Computed values

r2SCAN run on monoclinic Sr3Pd4Al7 (C2/m, monoclinic) finished: Bader volume averaged over Sr sites = 19.9 Å³, Bader volume averaged over Pd sites = 32.1 Å³, Bader volume averaged over Al sites = 15.5 Å³
HSE06 run on monoclinic AcGaSe3 (C2/m, monoclinic) finished: theoretical smallest direct gap = 2.29 eV, theoretical electronic band gap Eg with SOC included = 2.10 eV, theoretical Eg^dir (with SOC) = 2.10 eV
r2SCAN run on monoclinic CuGa (C2/m, monoclinic) finished: L* (CIELAB colour) = 86, colour parameter a* = -1, CIELAB b* = -2, CIELAB chroma C* = 2
r2SCAN run on Ni5CuAl4 (P4/mmm) finished: ε″ (interband, 0.5 eV) = 43, ε″ (interband, 0.75 eV) = 23, ε″ (interband, 1 eV) = 22, ε″ (interband, 1.25 eV) = 19, ε″ (interband, 1.5 eV) = 16, ε″ (interband, 2 eV) = 10
r2SCAN run on cubic Pd2AgSb (Fm-3m, cubic) finished: DOS at EF = 0.48 per eV per atom
r2SCAN run on tetragonal Sc2Rh4ZnIn (P4/mmm, tetragonal) finished: Sc 3d PDOS per atom integrated over occupied states = 1.8, normalized first moment of the occupied Sc 3d projected density of states about EF = -2.42 eV, Rh 4d PDOS per atom integrated over occupied states = 8.5, normalized first moment of the occupied Rh 4d projected density of states about EF = -2.22 eV, Zn 3d PDOS per atom integrated over occupied states = 10, normalized first moment of the occupied Zn 3d projected density of states about EF = -6.66 eV
r²SCAN+U run on monoclinic CaLaCuGaO5 (Cm, monoclinic) finished: heat of formation = -2.58 eV per atom
r2SCAN run on Y3HfFe8 (R3m) finished: average QTAIM charge of Y = 1.41 e, average QTAIM charge of Hf = 1.16 e, average QTAIM charge of Fe = -0.67 e
r2SCAN run on Ag2TeS (C2) finished: unsigned quadrupole coupling constant (QCC) of S = 6.85 MHz, highest S NQR frequency = 3.61 MHz
r²SCAN+rVV10 run on monoclinic BaAsN (C2/m, monoclinic) finished: unscreened intraband plasma energy = 1.60 eV, lowest principal unscreened plasma frequency = 1.53 eV, lowest-energy plasmon = 6.22 eV, fraction of incident sunlight absorbed by an opaque specimen = 74 %, visible light transmission (VLT) through a 10 nm film = 74 %, hyperbolic window width = 0.00 eV
r²SCAN+rVV10 run on orthorhombic C5H9O4PS (Pna21, orthorhombic) finished: electron band mass = 3.20 mₑ
r2SCAN run on parkerite-type Rh3Bi2S2 finished: C11 = 136 GPa, C12 = 59.1 GPa, C13 = 39.4 GPa, C22 = 114 GPa, C23 = 51.8 GPa, C33 = 92.5 GPa
r2SCAN run on tetragonal AgPdIrF6 (P42nm, tetragonal) finished: mean combined spin moment of each Pd atom and the polarization it induces = 2 Bohr magnetons
r2SCAN run on tetragonal barium hydride chloride (P4/nmm, tetragonal) finished: slope of Eg versus pressure = -93.3 meV/GPa, theoretical band-gap deformation potential dE_g/d ln V = 3.33 eV, theoretical direct band gap deformation potential ∂Eg,dir/∂ln V = 3.33 eV, bulk modulus = 35.6 GPa
r2SCAN run on hexagonal Rb2PdF6 (P63mc, hexagonal) finished: atomic volume = 16.6 Å³ per atom [measured: Rb2PdF6 (Fm-3m): volume = 17.48 Å³/atom (diffraction)]
r2SCAN run on Ba3Y2WO9 (Immm) finished: Bader volume averaged over Ba sites = 23.7 Å³, Bader volume averaged over Y sites = 11.8 Å³, Bader volume averaged over W sites = 8.6 Å³, Bader volume averaged over O sites = 14.4 Å³